VOF3 (P21/c): theory against experiment

Volume: lab: 13.02 Å³/atom (183 K, diffraction) | calculated: PET-OMat-S+D3(BJ) (machine-learned potential) 13.82 Å³/atom; r2SCAN+D3(BJ) 13 Å³/atom; r2SCAN 13.59 Å³/atom; r2SCAN+rVV10 12.66 Å³/atom; PBE+D3(BJ) 13.92 Å³/atom; rVV10 13.37 Å³/atom